Calculated properties

Crystal	Symmetry	System	observed	Method	Remark	Result
Mo5Co	C2/m	-	-	MACE-MPA-0 (machine-learned potential)	-	lowest optical phonon frequency at Γ (imaginary shown as negative) -64.53 1/cm
CaCd2P2	#164	(0001) plane strained biaxially by +1%	-	DFT (PBEsol)	without LO-TO splitting	highest Γ-point phonon frequency 252 1/cm
HfTiPtS6	#156	-	-	DFT-LDA	-	calculated band gap 0.00 eV
C16H22O8	P-1	at 1 GPa	C16H22O8 (P-1) at ambient pressure: volume 9.77 Å³/atom (293 K, diffraction)	HSE06+D3(BJ)	-	atomic volume 8.6 A^3/atom
NbW3Se6Te2	#187	+0.8% [1-100] uniaxial strain	-	r2SCAN+D3(BJ)	-	unit-cell edge length a 3.370 Å; unit-cell edge length c 26.97 Å; D_calc 8.649 g/cc; average nearest-neighbour interatomic distance 2.596 Å; minimum first-shell distance around Se 2.540 Å; longest Se–X distance (X = first-shell neighbor) 2.549 Å
La2Li3AlPb4	P-4m2	-	-	PET-OMat-S (machine-learned potential)	-	lowest optical phonon frequency at Γ (imaginary shown as negative) 38.70 1/cm
CsGeN	#129	-	-	r2SCAN+SOC	-	calculated band gap 2.65 eV
NiTi	#147	(0001) plane strained biaxially by +2%	unstrained NiTi (P-3): volume 13.66 Å³/atom (diffraction)	HSE06 hybrid DFT	-	atomic volume 13.5 A^3/atom
COTe	#160	+2% [11-20] uniaxial strain, lateral dimensions fixed	-	r2SCAN+D3(BJ)	doubtful	average electron effective mass 1.11 m_0
In5SnSb2AsTe	P1	+2% biaxial strain in the (001) plane	-	DFT (PBEsol)	-	atomic volume 34.4 A^3/atom
Pd5Ni4	Immm	spins ferromagnetic	-	rMS-RPBEl	doubtful: it includes the strain energy of another functional's geometry	enthalpy of formation -0.01 eV per atom
hcp Al	-	-1.6% [0001] uniaxial strain	-	DFT (PBEsol)	-	average DOS within approximately ±0.2 eV of the Fermi level 0.422 states/eV per atom; mean carrier speed at the Fermi energy 14.56 10⁵ m/s
ordered AlP0.4As0.6	#119	-	-	GFN1-xTB (tight binding)	-	atomic volume 21.5 A^3/atom
CsOsF6	#166	+1% [1-100] uniaxial strain, lateral dimensions fixed	-	AM05	-	magnetic moment per atom 0.38 μB/atom
Pb5CdSe3Te3	#156	-	-	GFN1-xTB (tight binding)	-	bulk elastic modulus 74 GPa
NbRh2	P63/mmc	-	-	SevenNet-l3i5 (machine-learned potential)	-	enthalpy of formation -0.21 eV per atom
Ni2S2ClI	#25	-	-	HSE06 hybrid DFT	doubtful: it includes the strain energy of another functional's geometry	enthalpy of formation -0.37 eV per atom
LiIrSi2O6	#146	-	-	MS2	-	calculated band gap 3.01 eV
CO2	P42/mnm	at 4 GPa	CO2 (Pa-3) at ambient pressure: volume 14.82 Å³/atom (150 K, diffraction)	HSE06+D3	-	atomic volume 11.8 A^3/atom
AlPO4	P6222	-	-	DFT (PBEsol)	doubtful	hole effective mass (harmonic mean over directions) 2.812 m_0
Hg3Mn4S3Te4	#160	-	-	DFT (PBEsol)	-	average DOS within approximately ±0.4 eV of the Fermi level 0.379 states/eV per atom; DOS spin polarization near EF -49.96 %; maximum spin magnetic moment on a single atom 4.358 μ_B
Hf2V3Cu	#166	-	-	WC	-	calculated band gap 0.00 eV
RhCo3Ni2Ga6	I4/mmm	+3% biaxial strain in the (110) plane	-	HSE06 hybrid DFT	-	average DOS within approximately ±0.4 eV of the Fermi level 0.233 states/eV per atom; DOS spin polarization near EF 4.91 %; maximum spin magnetic moment on a single atom 1.595 μ_B
chalcopyrite CuGaS2	#122	(110) plane strained biaxially by -2.4%	-	PET-OMAD-S (machine-learned potential)	-	energy relative to the unstrained structure 10.06 meV/atom; ⟨σ∥⟩ (tension positive) -3.731 GPa
BaScRhO6	#163	(0001) plane strained biaxially by -2%	-	DFT (PBEsol)	doubtful	energy relative to the unstrained structure 8.157 meV/atom; ⟨σ∥⟩ (tension positive) -2.869 GPa
double perovskite Ba2NiMoO6	Fm-3m	-	-	HSE06 hybrid DFT	-	lowest photon energy hν with α ≥ 10 μm⁻¹ 4.168 eV; reflectivity at 589 nm 15.25 %; index of refraction at 589 nm 2.281; k at 589 nm 0.000; index of refraction at 193 nm 1.379; k at 193 nm 0.581
MgCuAgZn6	#8	-	-	r2SCAN meta-GGA	-	minimum first-shell distance around Mg 2.719 Å; longest Mg–X distance (X = first-shell neighbor) 2.864 Å
CuO	#160	-	CuO (C2/c): volume 10.13 Å³/atom (diffraction)	r2SCAN meta-GGA	-	atomic volume 11.2 A^3/atom
cubic K3AlF6	-	(001) plane strained biaxially by +2%	-	HSE06 hybrid DFT	-	D_calc 2.589 g/cc; average nearest-neighbour interatomic distance 2.139 Å; minimum first-shell distance around F 1.804 Å; longest F–X distance (X = first-shell neighbor) 1.829 Å; ε⊥ (normal to the (001) plane) -0.658 %
RbMgBiCl6	#149	under 4.5 GPa	-	HSE06 hybrid DFT	-	lowest photon energy hν with α ≥ 10 μm⁻¹ 5.117 eV; reflectivity at 589 nm 9.286 %; index of refraction at 589 nm 1.877; k at 589 nm 0.000; index of refraction at 193 nm 2.470; k at 193 nm 0.543
γ-GaSe	#160	-	GaSe (P63/mmc): volume 24.24 Å³/atom (diffraction)	DFT-LDA	-	atomic volume 24.0 A^3/atom
Mg3SiO	#221	-	-	MACE-MPA-0 (machine-learned potential)	-	atomic volume 15.4 A^3/atom